Crystal  Symmetry  Case  lab value  Functional  Average volume per atom [A^3/atom]
orthorhombic CoNbO4  #65  under 15 GPa  CoNbO4 (C2/m) at ambient pressure: volume = 11.76 Å³/atom (diffraction)  WC  9.6
NaNiTeO4  Imma  -  -  PBE+U  13.3
tetragonal In2YAlN4  #82  -  -  GGA-PBEsol  14.6
trigonal LaLuO3  #156  -0.75% equibiaxial strain in (0001)  -  GGA-PBEsol  14.0
Hf2S3Se  P3m1  -  -  optB88-vdW  23.3
orthorhombic ZnSnCSe  #24  -  -  PET-OMAD-S (machine-learned potential)  19.1
trigonal Na2BiAsSnS6  #143  -  -  DFT-LDA  22.4
rhombohedral KBe2BO3F2  #155  starting from the C2 structure  volume = 11.78 Å³/atom (diffraction)  SevenNet-0 (machine-learned potential)  12.3
orthorhombic SiO2  #20  -  volume = 15.08 Å³/atom (diffraction)  PET-OMat-S (machine-learned potential)  15.6
orthorhombic FePtNi2  #51  -2.4% uniaxial deformation along [100]  -  GGA-PBEsol  11.8
trigonal InGaSeS  #156  under 4 GPa  -  PBE+D3(BJ)  23.0
ZrGeTe4  Cmc21  -  volume = 29.04 Å³/atom (150 K, diffraction)  PET-MAD-S 1.6+D3(BJ) (machine-learned potential)  29.5
Pb2HfTiO6  Pmm2  -0.5% biaxial strain in the (001) plane  -  GGA-PBEsol  13.4
cubic K2AgMnF6  #225  -  -  GGA-PBEsol  15.3
GdMn2Sb2  P-3m1  at 6 GPa  -  MACE-MPA-0 (machine-learned potential)  22.1
cubic Sb  #221  under 3 GPa  Sb (Pm-3m) at ambient pressure: volume = 31.55 Å³/atom (diffraction)  LAK  29.9